Compound, Symmetry, System, Theory, Remark, Result, lab value
Hf2ZrIn3C6, P2/m, -, rev-vdW-DF2, doubtful: it includes the strain energy of another functional's geometry, ΔE_f 0.3 eV/atom, -
NbCo2SbS2, "Pmn21, orthorhombic", "(100) surface plane, 5.4 Å film", DFT-PBEsol, -, electron affinity (EA) 4.4 eV, -
LiPN2, "I-42d, tetragonal", -, HSE06@PBE, -, calculated energy band gap 5.1 eV, -
Ga2Al2AsP3, Fmm2, -, DFT-PBE, -, As–neighbour distance averaged over the 4 closest atoms 2.463 Å, -
Ga2AlSb3, "P1, triclinic", "Zn at the Ga position (ZnGa) (site 2 of 4), 1 in 8", AM05, doubtful: it includes the strain energy of another functional's geometry, substitutional energy 0.8 eV, -
ilmenite ZnSnO3, -, "(0001) surface plane, 19.1 Å film", DFT-PBE, -, calculated lowest direct band-gap energy E_dir 1.571 eV, "bulk ZnSnO3 (R-3): band gap = 3.7 eV (powder, optical absorption)"
GaAlNAs, P3m1, -, PET-OMat-S (machine-learned potential), -, ΔE_f -0.3 eV/atom, -
Li2GeO3, "Cmc21, orthorhombic", "(110) surface plane, 4.8 Å film", HSE06@PBE, -, calculated lowest direct band-gap energy E_dir 5.117 eV, bulk Li2GeO3 (Cmc21): optical gap = 6.0 eV